MACE-MPA-0 (machine-learned potential) run on Hf2TaWCr8 (space group No. 115) finished: bulk modulus = 196 GPa
r2SCAN run on B5AlN4P2 (space group No. 146), +1% isotropic strain within the (0001) plane finished: electron effective mass = 0.72 electron masses
MGGAC run on Sr5N2Se2 (space group C2/m) finished: hole mass (harmonic mean over directions) = 1.893 m_e
AM05 run on BaCa2Sn (space group No. 63) finished: volume = 38 Å³ per atom
SevenNet-l3i5 (machine-learned potential) run on Li2ZnGeSe4 (space group No. 121) finished: volume = 24 Å³ per atom; vs experiment: Li2ZnGeSe4 (Pc): volume = 23.15 Å³/atom (296 K, diffraction)
SevenNet-0 (machine-learned potential) run on ordered Ge0.5Si3.5C (space group No. 160) (remark: without LO-TO splitting) finished: highest zone-center phonon = 722 cm⁻¹
PBEsol run on ordered In0.5Al0.5P0.5As0.5 (space group No. 25), -1.5% [001] uniaxial strain finished: volume = 24 Å³ per atom
PET-OMat-S (machine-learned potential) run on Pb4STe3 (space group R-3m), R3m order with 12% unlike pairs finished: formation energy = -0.4 eV per atom
PBEsol run on hexagonal YSi2, -1% [0001] uniaxial strain finished: volume = 18 Å³ per atom; vs experiment: unstrained YSi2 (P6/mmm): volume = 17.71 Å³/atom (diffraction)
HSE06 run on NiAu4 (space group No. 71), keeping the PdAu4 lattice finished: theoretical band gap = 0.0 eV
HSE06 run on HfTaAl (space group No. 194) finished: theoretical band gap = 0.0 eV
PBEsol run on NaFeS2 (space group I-42d) finished: largest spin moment on one atom = 2.845 μB